Calculated properties

rock-salt lead monosulfide, pressure: 3 GPa; DFT-PBEsol; volume per atom: 24 Å3/atom [observed: PbS (Fm-3m) at ambient pressure: volume 25.98 Å³/atom (200 K, diffraction)]
orthorhombic MgCd₂SnO₄ (Amm2); DFT-PBE; volume per atom: 16 Å3/atom